According to Stillinger-Weber (force field), ordered CdS$_{0.4}$Se$_{0.6}$ in R3m, no. 160 ((0001) biaxial strain, ε = -1%) has a V/N of 26 Å^3/atom.

According to DFT-LDA, PtPd$_{5}$As in P4/mmm, no. 123 has a V/N of 15 Å^3/atom.

At the PET-OMat-S (machine-learned potential) level, Nb$_{3}$MoC$_{2}$N$_{2}$ in Pmm2, no. 25 shows a V/N of 11 Å^3/atom.

At the rigid-ion Morse (force field) level, BaCa$_{2}$ZnO$_{4}$ in Cmmm, no. 65 shows a V/N of 14 Å^3/atom.

According to AM05, K$_{2}$TlInCl$_{8}$ in I$\bar{4}$, no. 82 (at 1 gigapascals) has a V/N of 30 Å^3/atom.

According to SevenNet-l3i5 (machine-learned potential), Ag$_{4}$Co in I4/m, no. 87 has a V/N of 17 Å^3/atom.

At the PET-OMat-S (machine-learned potential) level, SrLaI5 in C2/c shows a V/N of 40 Å^3/atom.

At the GFN1-xTB (tight binding) level, InAl$_{4}$PAs$_{4}$ in R3m, no. 160 shows a V/N of 23 Å^3/atom.

At the PET-OMat-S (machine-learned potential) level, RuCo$_{2}$Al$_{3}$ in P4/mmm, no. 123 shows a V/N of 12 Å^3/atom.

At the r2SCAN+D3(BJ)-ATM level, NbV$_{3}$CN$_{3}$ in P3m1, no. 156 shows a V/N of 9 Å^3/atom.

According to r²SCAN, Nb$_{8}$Cr in I4/mmm, no. 139 has a V/N of 17 Å^3/atom.

At the HSEsol level, RbBaP in P63/mmc shows a V/N of 31 Å^3/atom.

At the PBEsol+D3(BJ) level, ordered AlP$_{0.5}$As$_{0.5}$ in P$\bar{4}$m2, no. 115 (at 1 gigapascals) shows a V/N of 21 Å^3/atom.

As measured, TiO2 (P42/mnm) has a volume of 10.41 Å³/atom (diffraction). According to GGA-PBEsol, TiO$_{2}$ (titanium(IV) oxide) in P2$_{1}$/c, no. 14 has a V/N of 24 Å^3/atom.

At the GGA-PBEsol level, Mg$_{6}$IrPd$_{2}$ in P$\bar{3}$m1, no. 164 shows a V/N of 17 Å^3/atom.

At the DFT-LDA level, In$_{2}$Al$_{3}$AsSb$_{4}$ in R3m, no. 160 shows a V/N of 29 Å^3/atom.

At the GGA-PBEsol level, ordered Mg$_{0.5}$Hg$_{0.5}$Te in Pmn2$_{1}$, no. 31 (at 4 gigapascals) (remark: doubtful: two programs disagree under PBEsol) shows a V/N of 31 Å^3/atom.

At the GGA-PBEsol level, ScAl$_{3}$B$_{8}$ in P6/mmm, no. 191 shows a V/N of 9 Å^3/atom.

At the EAM (force field) level, Mg$_{3}$ZrTi$_{2}$Pd$_{6}$ in Immm, no. 71 shows a V/N of 18 Å^3/atom.

At the BEEF-vdW level, La$_{2}$NbAsO$_{8}$ in I$\bar{4}$m2, no. 119 shows a V/N of 16 Å^3/atom.

At the GGA-PBEsol level, BaLaPt$_{4}$ in F$\bar{4}$3m, no. 216 shows a V/N of 20 Å^3/atom.

According to PET-OMat-S (machine-learned potential), NiIr7 in Fm-3m has a V/N of 14 Å^3/atom.

According to mBEEF, NaCuC$_{2}$ in P4/mmm, no. 123 (+1% strain applied along the [100] axis) has a V/N of 18 Å^3/atom.

According to PBEsol+D3(BJ), Cd$_{2}$Hg$_{2}$Se$_{2}$STe in Pm, no. 6 has a V/N of 28 Å^3/atom.

According to r2SCAN+SOC, Al$_{4}$BNP$_{4}$ in R3m, no. 160 has a V/N of 17 Å^3/atom.

According to GGA-PBEsol, LaTi$_{2}$Ir$_{3}$ in P4/mmm, no. 123 has a V/N of 17 Å^3/atom.

At the mBEEF level, Cd2BeZnS3Se in Pm shows a V/N of 22 Å^3/atom.

According to GGA-PBEsol, AuCuAl in Ama2, no. 40 has a V/N of 14 Å^3/atom.

According to SevenNet-0 (machine-learned potential), B4N2AsP in Pm (at 3 GPa) (remark: doubtful: it relaxed to a cell whose proportions differ from the given one's by over 8%) has a V/N of 9 Å^3/atom.

At the r²SCAN level, CrMo$_{2}$Os$_{6}$Si$_{3}$ in Immm, no. 71 shows a V/N of 14 Å^3/atom.

At the GGA-PBEsol level, VPd$_{2}$Zn in P4/mmm, no. 123 shows a V/N of 14 Å^3/atom.

According to MS-PBEl, Cu$_{3}$Si$_{2}$ in R$\bar{3}$m, no. 166 has a V/N of 12 Å^3/atom.